Computed values

When mercury on the cadmium site (HgCd) (site 2 of 2) in trigonal Mg2CdZnS4 [P3m1, no. 156] (on 1 of 6 sublattice sites) is calculated with DFT-r2SCAN, the lattice parameter a is 3.988 angstrom, the lattice parameter c is 26.21 angstrom, the ⟨d⟩ from the doped site to its 4 NNs is 2.534 angstrom and the volume change per atom is 0.091 %.
We ran MACE-MPA-0 (machine-learned potential) on triclinic Fe4As3PSe4 [P1, no. 1] and found that its Voigt–Reuss–Hill shear modulus is 99.13 GPa, its E_Hill is 237.1 GPa, its highest Γ-point phonon frequency of the simulation cell is 294.7 cm^-1, its excess enthalpy over a mechanical mixture of P21/c FePSe and P21/c FeAsSe is 9.877 meV per atom, its isotropic Poisson ratio (VRH) is 0.196 and its polycrystalline P-wave velocity is 6.063 km/s.
We ran DFT-PBEsol on a neutral missing scandium atom (VSc) in hexagonal ScZnIn [P6_3mc, no. 186] (36-atom supercell) and found that its electronic DOS in a window of about ±0.4 eV centered on the Fermi energy is 0.495 states/eV per atom.
When a neutral missing nickel atom (VNi) (site 1 of 5) in tetragonal MoNi14Ga [P4/mmm, no. 123] (relative to the pure elements, supercell of 32 atoms) is calculated with GAM (remark: doubtful: it includes the strain energy of another functional's geometry), the defect formation enthalpy ΔHf is 1.9 eV.
When neutral interstitial oxygen (O_i) in tetragonal IrPd3 [I4/mmm, no. 139] (32-atom supercell) is calculated with SG4, the electronic DOS in a window of about ±0.4 eV centered on the Fermi energy is 1.383 states/eV per atom.
When orthorhombic Au2GaSn2 [Cmc2_1, no. 36] is calculated with BEEF-vdW, the electronic DOS in a window of about ±0.4 eV centered on the Fermi energy is 0.292 states/eV per atom.
We ran DFT-r2SCAN on the trigonal NiCuAl4 (10-10) surface [P-3m1, no. 164] (film thickness 4.9 Å) and found that its work function is 4.5 eV.
When a (001) slab of NiCu (ca. 12 Å thick, outermost copper exchanged for ruthenium) is calculated with DFT-r2SCAN, the work function is 4.9 eV.
We ran SevenNet-0 (machine-learned potential) on a neutral oxygen interstitial (O_i) in monoclinic GdSiO [C2/m, no. 12] (relative to the pure elements, supercell of 24 atoms) and found that its defect formation enthalpy ΔHf is -3.6 eV.
When neutral antisite iodine on the bromine sublattice (IBr) (site 2 of 3) in orthorhombic ordered ZrI0.5Br2.5 [Amm2, no. 38] (relative to the pure elements, supercell of 32 atoms) is calculated with DFT (LDA) (remark: doubtful: it includes the strain energy of another functional's geometry), the defect formation enthalpy ΔHf is 0.5 eV.
We ran r2SCAN+SOC on monoclinic TaW5 [C2/m, no. 12] and found that its electronic DOS in a window of about ±0.4 eV centered on the Fermi energy is 0.359 states/eV per atom.
We ran PET-OMAD-S (machine-learned potential) on tetragonal Ca4GeTe4S [I4, no. 79] and found that its Voigt–Reuss–Hill shear modulus is 24.64 GPa, its E_Hill is 61.49 GPa, its single-crystal elastic constant C11 is 93.85 GPa, its single-crystal elastic constant C12 is 20.38 GPa, its single-crystal elastic constant C13 is 12.72 GPa and its single-crystal elastic constant C33 is 87.13 GPa.
When hexagonal CaPd4Ga6 [P-6m2, no. 187] is calculated with AM05, the theoretical energy band gap is 0.0 eV.
We ran DFT-HSE06 on BaFeN3 [C2/m] (remark: doubtful: it includes the strain energy of another functional's geometry) and found that its E_f is -0.1 eV/atom.
When the tetragonal Ta2VSi2 (100) surface [P4/mbm, no. 127] (film thickness 12.9 Å) is calculated with r2SCAN+rVV10 (remark: doubtful: it includes the strain energy of another functional's geometry), the surface energy γ is 3.0 J/m2.
When sulfur on the phosphorus site (SP) in rhombohedral Rb2K2HgP2 [R-3m, no. 166] (on 1 of 8 sublattice sites) is calculated with DFT-PBEsol (remark: doubtful), the net magnetic moment of the simulation cell (spin only) is 0.225 μB and the largest local magnetic moment (spin contribution) is 0.004 μB.
We ran DFT-r2SCAN on orthorhombic Ca6Pd5Ag [Cmmm, no. 65] and found that its electronic DOS in a window of about ±0.4 eV centered on the Fermi energy is 0.317 states/eV per atom.
When tellurium on the selenium site (TeSe) in monoclinic CuSeO4 (cupric selenate) [C2/c, no. 15] (on 1 of 6 sublattice sites) is calculated with DD-r2SCANH, the theoretical maximum gap around the Fermi energy is 5.263 eV, the theoretical energy gap between occupied and unoccupied states is 5.263 eV, the net magnetic moment of the simulation cell (spin only) is 6 μB and the largest local magnetic moment (spin contribution) is 0.806 μB.
We ran HISS on monoclinic Co2Pd2Ni5 [C2/m, no. 12] (remark: doubtful: the cell isn't fully relaxed) and found that its net magnetization is 1.0 μ_B/atom.
When neutral antisite gallium on the arsenic sublattice (GaAs) (next to 4 Ga) in triclinic Ga3BNAs3 [P1, no. 1] (relative to the pure elements, supercell of 32 atoms) is calculated with PET-OMat-S (machine-learned potential), the defect formation enthalpy ΔHf is 1.5 eV.
We ran DFT-HSE06 on a neutral missing germanium atom (VGe) in monoclinic SnGe2SiO8 [P2/m, no. 10] (48-atom supercell) and found that its theoretical maximum gap around the Fermi energy is 1.769 eV, its theoretical energy gap between occupied and unoccupied states is 0.269 eV, its net magnetic moment of the simulation cell (spin only) is 4 μB and its largest local magnetic moment (spin contribution) is 0.786 μB.
We ran DFT-PBEsol on the tetragonal NpAsTe (100) surface [P4/nmm, no. 129] (film thickness 8.1 Å) and found that its surface energy γ is 1.1 J/m2.
When a neutral missing silicon atom (VSi) in hexagonal ZrPtSi [P6_3mc, no. 186] (36-atom supercell) is calculated with TM, the electronic DOS in a window of about ±0.4 eV centered on the Fermi energy is 0.340 states/eV per atom.
When rhombohedral BaNiGa2 [R-3m, no. 166] is calculated with WC (remark: doubtful: it includes the strain energy of another functional's geometry), the E_f is -0.4 eV/atom.
When the monoclinic InGa4AsSb4 (010) surface [Cm, no. 8] (film thickness 4.3 Å) is calculated with PET-MAD-S 1.6 (machine-learned potential), the surface energy γ is 0.4 J/m2.
When the (100) face of orthorhombic Ag3AsS4 (silver tetrathioarsenate) [Pmn2_1, no. 31] (film thickness 3.9 Å) is calculated with BLYP+D3, the electron affinity (EA) is 3.5 eV.
When the (101) surface of Ti5AuIn4 [P4/mmm] (11.7 Å film) is calculated with DFT (LDA), the work function is 3.7 eV.
We ran EAM (force field) on Au (gold) and found that its V/N is 18 Å³/atom. In the lab, it shows a volume of 16.88 Å³/atom (293 K, diffraction).
We ran HSEsol on the (010) surface of Co2PtNi3 [Amm2] (5.1 Å film) (remark: doubtful: the run may have ended in a false, metastable or unconverged electronic or spin state) and found that its net magnetization is 1.2 μ_B/atom.
When Rb2GeClBr3 [Immm] is calculated with DFT-PBEsol, the theoretical energy band gap is 1.0 eV.
When monoclinic In2AlGa3P4As2 [C2, no. 5] is calculated with GFN1-xTB (tight binding), the Voigt–Reuss–Hill shear modulus is 30.33 GPa, the E_Hill is 79.25 GPa, the highest Γ-point phonon frequency of the simulation cell is 375.8 cm^-1, the excess enthalpy over a mechanical mixture of Imm2 InAl2P2As and Imm2 InGa2P2As is -21.91 meV per atom, the isotropic Poisson ratio (VRH) is 0.306 and the empirically estimated Vickers hardness is 4.580 GPa.
When Sb substituting for Sn in Al2SnO5 [Cmcm] (1 in 6) is calculated with rMS-RPBEl, the net magnetic moment of the simulation cell (spin only) is 0.999 μB and the largest local magnetic moment (spin contribution) is 0.272 μB.